Computed values

ScGe3 (space group Cmcm) | r2SCAN meta-GGA (remark: without LO-TO splitting) | highest phonon wavenumber at q = 0 (without LO–TO splitting) 261 cm-1
Ba1 Ca1 P2 Zn1 (space group No. 36) | r2SCAN+rVV10 (remark: without LO-TO splitting) | highest phonon wavenumber at q = 0 (without LO–TO splitting) 295 cm-1
O3 Rb1 Re1 S1 (space group No. 14) | r2SCAN meta-GGA (remark: has imaginary modes; without LO-TO splitting) | highest phonon wavenumber at q = 0 (without LO–TO splitting) 979 cm-1
α-MoSi2 (space group I4/mmm) | r2SCAN meta-GGA (remark: without LO-TO splitting) | highest phonon wavenumber at q = 0 (without LO–TO splitting) 441 cm-1 [experiment: highest zone-centre phonon = 440 cm⁻¹ (Raman scattering)]
Ba1 Pr2 S5 Zn1 (space group No. 140) | r2SCAN meta-GGA (remark: without LO-TO splitting) | highest phonon wavenumber at q = 0 (without LO–TO splitting) 380 cm-1
Fr2NaCmBr6 (space group No. 225) | r2SCAN+rVV10 (remark: without LO-TO splitting) | highest phonon wavenumber at q = 0 (without LO–TO splitting) 185 cm-1
As2 Ge2 Se5 (space group No. 164) | r2SCAN+rVV10 (remark: has imaginary modes; without LO-TO splitting) | highest phonon wavenumber at q = 0 (without LO–TO splitting) 235 cm-1
Au1 S1 Ta5 (space group No. 216) | r2SCAN meta-GGA (remark: without LO-TO splitting) | highest phonon wavenumber at q = 0 (without LO–TO splitting) 340 cm-1